ZnHg2S2Se (space group P1) was studied in PBE, where its enthalpy of formation equals -0.47 eV/atom.

Within SevenNet-0 (machine-learned potential), TiZrCN (space group No. 99) is found to have an arithmetic mean of the Voigt and Reuss shear moduli of 130.7 GPa, a Young's modulus E in the Hill approximation of 332.0 GPa, a stiffness matrix element C11 of 419.1 GPa, a stiffness matrix element C12 of 212.5 GPa, a stiffness matrix element C13 of 115.8 GPa and a stiffness matrix element C33 of 447.3 GPa. When TiZrCN (alloy, Fm-3m) is measured, the Young's modulus is 430 GPa (sound velocity).